First-principles data

Task: estimate the r2SCAN+rVV10 result for Lu1 Rb1 S2 (space group R-3m).
Answer: calculated E_gap 2.6 eV
When Lu1 Rb1 S2 (R-3m) is measured, the band gap is 4.0 eV (doped, band edge in photoluminescence excitation).

Q: What does r2SCAN meta-GGA give for As1 Cr1 Fe1 O3 Sr2 (space group P4/nmm)?
A: The calculated E_gap is 0.3 eV.

Q: What does r2SCAN+rVV10 give for S4 Ta1 (space group C2/c)?
A: The calculated E_gap is 0.7 eV.

Q: What does r2SCAN meta-GGA give for Ca2GaTaO6 (space group P21/c)?
A: The calculated E_gap is 5.0 eV.

Task: estimate the r2SCAN meta-GGA result for Gd2W2O9 (space group P21/c).
Answer: calculated E_gap 3.6 eV

Q: What does r2SCAN+U give for LaCrO3 (space group Pm-3m)?
A: The calculated E_gap is 2.5 eV.
As measured, LaCrO3 (orthorhombic, Pnma) has an optical gap of 3.4 eV (optical measurement).

Task: estimate the r2SCAN+U result for Al1 Ga2 O6 V1 (space group C2/c).
Answer: calculated E_gap 1.8 eV

Q: What does r2SCAN meta-GGA give for Hf3ZrO8 (space group P-1)?
A: The calculated E_gap is 4.4 eV.

Q: What does r2SCAN+rVV10 give for SmBr3 (samarium(III) bromide) (space group Cmcm) (remark: 4f levels left out)?
A: The calculated E_gap is 3.0 eV.

Q: What does r2SCAN meta-GGA give for SrSe2O5 (strontium diselenite) (space group P-1)?
A: The calculated E_gap is 3.8 eV.

Task: estimate the r2SCAN meta-GGA result for OsTe2 (space group Pnnm).
Answer: calculated E_gap 0.8 eV

Q: What does r2SCAN meta-GGA give for Fe1 Pd2 Se2 (space group Ibam)?
A: The calculated E_gap is 0.0 eV.